Calculated properties

titanium vanadium oxide TiVO4 [Pmc21]
functional: HSE06 hybrid DFT
max. atomic spin moment ms: 1.036 μ_B

Sn3Si15Ge17Sb [R3m]
functional: DFT-LDA
remark: doubtful
max. atomic spin moment ms: 0.000 μ_B

strontium gallium tantalate (Sr2GaTaO6) [I4/m], F on the O site (4-fold site), 1 out of 18
functional: r2SCAN meta-GGA
remark: doubtful
max. atomic spin moment ms: 0.355 μ_B

cadmium cobalt selenide Cd3CoSe4 [Amm2]
functional: optB88-vdW
max. atomic spin moment ms: 2.452 μ_B

FeCoP2S6 [C2], sheet, 2 layers
functional: DFT-LDA
max. atomic spin moment ms: 3.105 μ_B

sodium chromium selenide NaCrSe2 [R-3m]
functional: r2SCAN meta-GGA
max. atomic spin moment ms: 3.175 μ_B
expt.: ordered moment 2.3 μB (for Cr, neutron diffraction)

chalcopyrite MgSiN2 [I-42d], neutral N interstitial, 32-atom cell
functional: r2SCAN meta-GGA
remark: doubtful
max. atomic spin moment ms: 0.463 μ_B

rock-salt lead monoselenide [Fm-3m], neutral vacancy on the Se sublattice, periodic cell with 32 atoms
functional: PBE0
max. atomic spin moment ms: 0.000 μ_B

L10 CuNi, neutral vacancy on the Cu sublattice, periodic cell with 32 atoms
functional: DFT (PBEsol)
max. atomic spin moment ms: 0.155 μ_B

vanadium(IV) oxide (VO2) [Pnma], (001) surface plane, 16.8 Å thick film
functional: DFT (PBEsol)
max. atomic spin moment ms: 1.123 μ_B

TiCrCl6 [R3], sheet, 2 layers
functional: rev-vdW-DF2
max. atomic spin moment ms: 2.992 μ_B

TiCl3, sheet
functional: RPBE
max. atomic spin moment ms: 0.888 μ_B

double perovskite WCoBa2O6
functional: DFT (PBE)
max. atomic spin moment ms: 2.684 μ_B
expt.: ordered moment 2 μB (cubic double perovskite, rock-salt ordered, powder, for Co, 2 K, neutron diffraction)

lithium strontium cobalt nitride LiSr2CoN2 [P42/mnm]
functional: DFT (PBE)
max. atomic spin moment ms: 1.533 μ_B

bismuth tetratitanate (Bi2Ti4O11) [C2/m], Pb on the Bi site, 1 out of 4
functional: r2SCAN meta-GGA
max. atomic spin moment ms: 0.146 μ_B

NiO [R-3m]
functional: vdW-DF2
max. atomic spin moment ms: 1.336 μ_B
expt.: ordered moment 2 μB (rhombohedral, for Ni, neutron diffraction)

ZrCs2Br3I3 [R3m], neutral vacancy on the Cs sublattice (site 2 of 2), periodic cell with 36 atoms
functional: r2SCAN meta-GGA
max. atomic spin moment ms: 0.055 μ_B

Gd2O3, (0001) film, about 12 Å thick, with Se for the outermost O
functional: DFT (PBEsol)
max. atomic spin moment ms: 6.849 μ_B

CdMnTe2 [P-3m1], (11-20) surface, 8.5 Å film
functional: DFT (PBE)
max. atomic spin moment ms: 4.283 μ_B

manganese platinum sulfide MnPtS4 [P2/m]
functional: DFT (PBE)
max. atomic spin moment ms: 2.834 μ_B

high-temperature clinoenstatite (magnesium metasilicate) [C2/c], N on the O site (3-fold site), doped with 4.17% nitrogen
functional: DFT (PBEsol)
remark: doubtful
max. atomic spin moment ms: 0.541 μ_B

manganese zinc telluride MnZn4Te5 [Cm]
functional: DFT (PBE)
max. atomic spin moment ms: 4.268 μ_B

YSi2NbO8 [I-4], N on the O site (site 1 of 2), 1 out of 16
functional: DFT (PBEsol)
remark: doubtful
max. atomic spin moment ms: 0.488 μ_B

ilmenite-type cobalt titanium trioxide
functional: r2SCAN meta-GGA
max. atomic spin moment ms: 2.512 μ_B
expt.: ordered moment 3.08 μB (ilmenite, for Co, 1.5 K, neutron powder diffraction)

barium iron sulfide BaFe2S4 [P63]
functional: DFT (PBE)
max. atomic spin moment ms: 2.711 μ_B

O1-cobalt(IV) oxide, 2D sheet, 1L
functional: LDA+U
max. atomic spin moment ms: 1.060 μ_B

thallium tetrafluoroaluminate (TlAlF4) [I4/mcm], O on the F site (1-fold site), 1 out of 16
functional: DFT (PBE)
max. atomic spin moment ms: 0.396 μ_B

CrNbSe4 [Pmn21]
functional: HSE06 hybrid DFT
max. atomic spin moment ms: 3.067 μ_B

lithium silver aluminum oxide Li2AgAl3O6 [C2/m], neutral Li-on-Al antisite (site 1 of 2), periodic cell with 36 atoms
functional: PBE+D3
max. atomic spin moment ms: 0.288 μ_B

wolframite-type manganese tungsten oxide(001) surface, 5.0 Å thick film
functional: DFT (PBE)
max. atomic spin moment ms: 4.465 μ_B

CsRbNi2Cl6 [P-6m2]
functional: HSE06 hybrid DFT
max. atomic spin moment ms: 1.685 μ_B

VNiSi [F-43m], (110) surface, 7.7 Å film
functional: DFT (PBEsol)
max. atomic spin moment ms: 0.000 μ_B